DFT results

| Crystal | Space group | Theory | Result | experimental value |
|---|---|---|---|---|
| HfAu | P4/nmm | r²SCAN | colour CIELAB (L*) 75; colour CIELAB (a*) 0.00; colour CIELAB (b*) -5; colour CIELAB (C*) 5 | - |
| Cr2NiIr | P4/mmm | r²SCAN | wavelength (dip in reflectance) 700 nm; reflectance (dip in reflectance) 55 % | - |
| Na2U2HfSe6 | C2/m | r2SCAN+rVV10 | states at the Fermi level 0.076 per eV per atom | - |
| ordered LiHf0.5Ti0.5RhSn | P-4m2 | HSE | calculated least direct gap 1.81 eV; calculated band gap with spin-orbit coupling 1.59 eV; calculated least direct gap with spin-orbit coupling 1.75 eV | - |
| K2AgAuO4 | Amm2 | r²SCAN | mean electron effective mass 1.30 electron masses | - |
| W2CoRh | P4/mmm | r²SCAN | volume 13.9 Å³ per atom | - |
| Ti3RhIr2Ga3 | P-62m | r²SCAN | nearest neighbours (Rh–Ga) 2.55 Å; nearest neighbours (Ir–Ga) 2.59 Å; nearest neighbours (Ti–Ir) 2.70 Å | - |
| Hf3NbC4 | R-3m | r²SCAN | interband ε2 (0.5 eV) 42; interband ε2 (0.75 eV) 26; interband ε2 (1 eV) 15; interband ε2 (1.25 eV) 11; interband ε2 (1.5 eV) 9.9; interband ε2 (2 eV) 12 | - |
| Fe2PtCl8 | C2/m | r2SCAN+U+rVV10 | volume 26.3 Å³ per atom | - |
| YCuSi | P-6m2 | r²SCAN | mean Bader charge (Y) 1.76 e; mean Bader charge (Cu) -0.85 e; mean Bader charge (Si) -0.91 e | - |
| K2W3O9(TeO3) | P21/c | r²SCAN | energy above hull 0.0 meV/atom; cohesive energy 5.61 eV/atom; density 5.79 g/cm³; formation energy with spin-orbit coupling -2.151 eV/atom | - |
| Pb3Te2S | Immm | HSE | calculated least direct gap 0.89 eV; calculated band gap with spin-orbit coupling 0.18 eV; calculated least direct gap with spin-orbit coupling 0.21 eV | - |
| Sc5Ga2Te | I4/mcm | r²SCAN | net spin moment (with spin-orbit coupling) 3.09 μB per formula unit | - |
| Bi2Cu2HfO4S2 | I4/mmm | r²SCAN | bulk modulus 124 GPa | - |
| Au3In2Sb2 | C2/m | r²SCAN | elastic constant (C46) 10.1 GPa | - |
| YBi2FeO6 | R3 | r2SCAN+U shifted to the HSE06 gap | onset of direct absorption at 1 per μm 3.70 eV; calculated onset above band gap 0.10 eV; onset of direct absorption at 10 per μm 3.78 eV; direct absorption at 589 nm 0.00 per μm; efficiency of an ideal solar cell 0.5 μm thick by direct absorption 0.5 % | - |
| Ag3AuIn3O8 | P-1 | r²SCAN | formation energy -0.92 eV per atom | - |
| Na4GaRh3S8 | R-3m | r²SCAN | electrons per atom (filled shells, Ga 4s) 1.0; band centre from the valence band top (filled shells, Ga 4s) -6.77 eV; electrons per atom (filled shells, Ga 4p) 1.7; electrons per atom (filled shells, Rh 4d) 7.8; band centre from the valence band top (filled shells, Rh 4d) -2.24 eV; electrons per atom (filled shells, S 3p) 4.7 | - |
| CoRhGe2 | Pmc21 | r²SCAN | largest spin moment within a sphere 0.96 μB; best other order less best altermagnet -5.4 meV per magnetic atom | - |
| BiFeO3 | C2/c | r2SCAN+U shifted to the HSE06 gap | refractive index at 589 nm (along b) 2.56; refractive index at 589 nm (at 30° from a) 2.59; refractive index at 589 nm (at 49° from c) 2.65 | BiFeO3 (rhombohedral 3m perovskite, R3c): refractive index 2.836 (film, 47 nm, at 800 nm, in the basal plane, spectroscopic ellipsometry) |
| C9H8N4 | P42/n | r2SCAN+rVV10 | hole mass (in the ab plane) 8.2 m_e; hole mass (along c) 28 m_e | - |
| Pb2O3 | R-3c | r²SCAN | electrons per atom (filled shells, Pb 6s) 1.4; band centre from the valence band top (filled shells, Pb 6s) -6.28 eV; electrons per atom (filled shells, Pb 6p) 0.9; band centre from the valence band top (filled shells, Pb 6p) -3.33 eV; electrons per atom (filled shells, O 2p) 4.9; band centre from the valence band top (filled shells, O 2p) -2.21 eV | - |
| Ba3Sr2 | R-3m | r²SCAN | electrons outside the atoms per formula unit 0.05 | - |
| TiCoPt2 | P4/mmm | r²SCAN | log moment slope with log volume 1.42; hydrostatic bulk modulus 228 GPa | - |